Calculated properties

Q: What does HSE06 give for a chemically disordered alloy of Sn<sub>0.055</sub>Pb<sub>0.945</sub>S [Fm-3m, #225]?
A: The theoretical bandgap energy is 0.71 eV.

Task: estimate the GW (G₀W₀@r2SCAN) result for CuInGeSe<sub>4</sub> [I-4, #82].
Answer: theoretical bandgap energy 1.78 eV
Experiment gives CuInGeSe4 (tetragonal) a band gap of 1.23 eV.

Q: What does HSE06 give for BiCu<sub>2</sub>O<sub>3</sub> [P2<sub>1</sub>/c, #14]?
A: The theoretical bandgap energy is 0.13 eV.

Q: What does r2SCANh give for cubic FeV<sub>2</sub>O<sub>4</sub>?
A: The theoretical bandgap energy is 1.17 eV.

Q: What does HSE06 give for tetragonal lanthanum iron oxyarsenide?
A: The theoretical bandgap energy is 1.32 eV.

Q: What does G₀W₀@r2SCAN, plus r2SCAN's shift by spin-orbit coupling give for rock-salt lutetium(III) nitride (using the r²SCAN-relaxed structure)?
A: The theoretical bandgap energy is 0.87 eV.
When it is measured, the band gap is 1.55 eV (rock-salt).

Task: estimate the GW (G₀W₀@r2SCAN) result for Cu2MgSiS4 [I-42m].
Answer: theoretical bandgap energy 3.13 eV
In the lab, Cu2MgSiS4 (orthorhombic, Pmn21) shows a band gap of 3.2 eV.

Task: estimate the HSE06 result for Rb2Cu3Br8 [P-1].
Answer: theoretical bandgap energy 1.96 eV

Q: What does HSE06 give for EuNi<sub>6</sub>S<sub>8</sub> [R-3, #148]?
A: The theoretical bandgap energy is 0.26 eV.

Task: estimate the GW (G₀W₀@r2SCAN) result for silver bismuth sulphide [R-3m, #166].
Answer: theoretical bandgap energy 1.14 eV
Measurements on AgBiS2 (cubic distorted rocksalt, Fm-3m) find an optical gap of 0.9 eV (bulk).

Task: estimate the HSE06 result for Rb4NaCe3Se8 [R-3m].
Answer: theoretical bandgap energy 1.46 eV

Q: What does HSE06 give for Pb<sub>2</sub>Cu<sub>3</sub>Cl<sub>8</sub> [C2/m, #12]?
A: The theoretical bandgap energy is 0.11 eV.

Task: estimate the HSE06 result for Tl3RhPa2Se6 [C2/m].
Answer: theoretical bandgap energy 0.44 eV

Task: estimate the HSE06 result for Ag<sub>3</sub>FeF<sub>7</sub> [Cmmm, #65].
Answer: theoretical bandgap energy 0.22 eV

Q: What does GW (G₀W₀@r2SCAN) give for thorium nitride chloride [P4/nmm, #129]?
A: The theoretical bandgap energy is 3.89 eV.
In experiments on ThNCl (P4/nmm), the band gap is 3.79 eV (UV-vis diffuse reflectance).

Task: estimate the GW (G₀W₀@HSE06) result for AgCuZnSnTe<sub>4</sub> [I-4, #82].
Answer: theoretical bandgap energy 0.65 eV

Task: estimate the GW (G₀W₀@HSE06) result for Cu2HgSnTe3Se [Cm].
Answer: theoretical bandgap energy 0.43 eV

Q: What does G₀W₀@r2SCAN give for Cs<sub>3</sub>Cu<sub>2</sub>I<sub>5</sub> [Pnma, #62] (structure from r2SCAN with the rVV10 vdW correction)?
A: The theoretical bandgap energy is 4.61 eV.
In experiments on it, the optical gap is 4.25 eV (as the lowest-energy peak, at 10 K, by photoluminescence excitation spectroscopy, on a single crystal).

Task: estimate the GW (G₀W₀@r2SCAN) result for CuSiAsS [R3m, #160].
Answer: theoretical bandgap energy 1.12 eV

Task: estimate the G₀W₀@PBE result for jeppeite (potassium hexatitanate) (using the r²SCAN-relaxed structure).
Answer: theoretical bandgap energy 4.57 eV
Measurements on K2Ti6O13 (C2/m) find a band gap of 3.5 eV (powder).

Task: estimate the HSE06 result for Cr(O<sub>2</sub>)F<sub>2</sub> [C2/m, #12].
Answer: theoretical bandgap energy 2.73 eV

Q: What does HSE06 give for Rb3Ag2CuCl8 [C2/m]?
A: The theoretical bandgap energy is 1.07 eV.

Q: What does GW (G₀W₀@r2SCAN) give for AgMg<sub>2</sub>InSe<sub>4</sub> [Cm, #8]?
A: The theoretical bandgap energy is 1.57 eV.

Q: What does HSE06 give for La3AlCrS7 [P21]?
A: The theoretical bandgap energy is 2.07 eV.